Simulation summary

zinc-blende GaP (F-43m), (110) surface, 5.8 Å film by DFT (r2SCAN) -> conduction band minimum below the vacuum level 4.97 eV; vs observed: electron affinity = 3.74 eV ((110) face, photoemission ionisation energy less the band gap)
Zn2GeP2Cl2 (C2) by HSE06@PBE -> calculated electronic band gap 0.94 eV
tetragonal FeCo8Se6S2 (I4/mmm) by DFT-PBE (remark: doubtful: it includes the strain energy of another functional's geometry) -> E_f -0.27 eV atom⁻¹
rhombohedral ScSbSeTe2 (R3m), two-dimensional structure, 3L by PET-MAD-S 1.6+D3(BJ) (machine-learned potential) -> cleaving energy 0.47 J/m^2
Hf2Se3S, two-dimensional structure by HSE03 -> conduction band minimum below the vacuum level 4.95 eV
monoclinic NiCu5 (C2/m) by DFT (LDA) -> cell volume per atom 10.9 Å³ per atom
monoclinic Nb2Mo3(100) (C2/m), 6.5 Å slab by DFT-PBE -> surface formation energy 3.01 J/m^2
MoSeTe (P-6m2), Fe substituting for Mo (next to 6 Se), 1 in 8 by rev-vdW-DF2 -> ΔE_sub 2.18 eV
tetragonal Fe5Co2PtNi2 (P4mm), gold incorporated on the iron sublattice (next to 4 Co, 4 Fe and 4 Ni), Au doping level: 20% by DFT-PBEsol -> unit-cell parameter a 2.686 angstrom, average distance from the impurity site to the 12 nearest atoms 2.701 angstrom, ΔV/V (per-atom volumes) 5.102 %
Cu2SSe (P3m1) by DFT-PBEsol -> E_f -0.15 eV atom⁻¹
trigonal SnSiGe2 (P3m1), neutral interstitial fluorine, 32-atom supercell by DFT-PBEsol -> maximum host-atom displacement Δr_max 0.060 angstrom
Fe4Ni, (100)-oriented slab, ≈12-Å-thick layer, film plane {211} in the underlying cubic frame by DFT (r2SCAN) -> DOS near EF (about ±0.2 eV) 0.602 states/eV per atom, spin polarization around the Fermi energy -56.46 %, largest atomic spin magnetic moment 3.012 μ_B
Pt3CuAl4 (R3), Ge substituting for Al (next to 1 Cu and 6 Pt), 1 in 16 by DFT-PBEsol -> unit-cell parameter a 6.866 angstrom, length of lattice vector c 8.372 angstrom, average distance from the impurity site to the 7 nearest atoms 2.613 angstrom, ΔV/V (per-atom volumes) 0.444 %
monoclinic BaN2 (C2/c) by DFT (r2SCAN) -> cell volume per atom 18.5 Å³ per atom; vs observed: volume = 18.37 Å³/atom (295 K, diffraction)
tetragonal YSi2NbO8 (I-4m2), gallium incorporated on the silicon sublattice (site 1 of 2), Ga doping level: 25% by DFT-PBEsol -> net spin magnetization integrated over the cell 0.995 μ_B, largest atomic spin magnetic moment 0.084 μ_B
tetragonal In3Sn (I4/mmm) by DFT-PBEsol -> E_f 0.00 eV atom⁻¹
monoclinic SnSi5C6 (Cm), aluminum incorporated on the silicon sublattice (site 3 of 5), 1/10 substitution by DFT-PBE (remark: doubtful: it includes the strain energy of another functional's geometry) -> ΔE_sub 1.23 eV
tetragonal HfGeO4(001) (I41/a), 7.8 Å slab by HSE06@PBE -> calculated Eg (direct) 5.761 eV
K4SeTe (R-3m) by DFT-PBEsol (remark: doubtful) -> hole effective mass mh* harmonically averaged over directions 4.419 m_0
orthorhombic CoNi4Si10 (Immm), copper incorporated on the nickel sublattice (site 1 of 2), Cu doping level: 12.5% by PBE+rVV10L -> DOS near EF (about ±0.4 eV) 0.264 states/eV per atom
rhombohedral Li3NbTe3S (R3m) by DFT-PBE -> hole effective mass mh* harmonically averaged over directions 0.973 m_0, shear modulus (VRH average) 5.67 GPa, E_Hill 14.25 GPa, highest Γ-point phonon frequency of the simulation cell 442.0 cm-1, ΔE_mix vs. P-43m Li3NbS4 and P-43m Li3NbTe4 -7.387 meV atom⁻¹, Poisson's ratio (Hill) 0.256
triclinic Si2As3PO14 (P1) by DFT-PBEsol -> average nearest-neighbor distance around As (CN = 4) 1.699 angstrom
rhombohedral ZrTiN2 (R-3m) by optB86b-vdW -> DOS near EF (about ±0.4 eV) 0.397 states/eV per atom
monoclinic Au3CuSn4(100) (C2/m), 10.8 Å slab by SevenNet-l3i5 (machine-learned potential) -> surface formation energy 0.58 J/m^2
trigonal SnSi5Ge6 (P3m1), neutral interstitial oxygen, 36-atom supercell by DFT-PBEsol -> maximum host-atom displacement Δr_max 0.627 angstrom
Ti2NbN3 (I4/mmm), (001) surface, 6.5 Å film by DFT-PBE -> surface formation energy 1.31 J/m^2
L10 AgPd (P4/mmm) by WC+SOC -> DOS near EF (about ±0.4 eV) 0.559 states/eV per atom
monoclinic Mo4SSeTe6 (Pm), bismuth incorporated on the molybdenum sublattice (site 1 of 4), 1/8 substitution by rev-vdW-DF2 (remark: doubtful) -> ΔE_sub 3.23 eV
orthorhombic CdO (Imm2), neutral cadmium vacancy, 32-atom supercell at -1% equibiaxial strain parallel to (110), O-rich growth conditions by DFT-PBEsol -> formation energy E_f 3.05 eV
orthorhombic SrZn4Cu (Cmmm) by DFT-PBEsol -> cell volume per atom 17.3 Å³ per atom
orthorhombic Cu2NiSn(100) (Pmn21), 8.5 Å slab by DFT-PBEsol -> work function 4.67 eV
rhombohedral Ga2InN3 (R3), phosphorus incorporated on the nitrogen sublattice (site 1 of 4), 1/12 substitution by optB88-vdW (remark: doubtful: it includes the strain energy of another functional's geometry) -> ΔE_sub 1.15 eV